Computed values

Task: estimate the SevenNet-l3i5 (machine-learned potential) result for trigonal LaAg3Sb2 [P-3m1, No. 164].
Answer: elastic constant C11 82.85 GPa, elastic constant C12 58.42 GPa, elastic constant C13 51.00 GPa, elastic constant C33 80.44 GPa and elastic constant C44 -2.09 GPa

Q: What does SevenNet-l3i5 (machine-learned potential) give for FePd4In5 [P4/mmm]?
A: The energy of formation is -0.33 eV/atom.

Task: estimate the SG4 result for monoclinic Si6Sn5 [C2/c, No. 15].
Answer: density of states within about 0.4 eV of the Fermi level 0.462 states/eV per atom

Q: What does r2SCAN meta-GGA give for TaSi6CGe6 [Cm]?
A: The calculated band gap is 0.00 eV.

Q: What does HSE06+D3(BJ) give for Bi2Te3-type diindium tritelluride [R-3m, No. 166] (+6.75% shear strain between [1-100] and [11-20])?
A: The calculated band gap is 0.00 eV.
Experiment gives unstrained In2Te3 (sphalerite, high-temperature, F-43m) a band gap of 1.0 eV (298 K, approximate).

Task: estimate the DFT (PBEsol) result for CuGaTi2O6 [R3] (remark: without LO-TO splitting).
Answer: top optical phonon 687 cm-1

Q: What does r2SCAN+D3(BJ)-ATM give for monoclinic C6H14N2 [P2_1/c, No. 14]?
A: The volume is 7.6 Å³/atom.
In experiments on it, the volume is 8.56 Å³/atom (170 K, diffraction).

Task: estimate the AM05 result for Cu3Au-type TiIr3 (at 4 GPa).
Answer: density of states within about 0.2 eV of the Fermi level 0.680 states/eV per atom and mean Fermi velocity 4.861 10⁵ m/s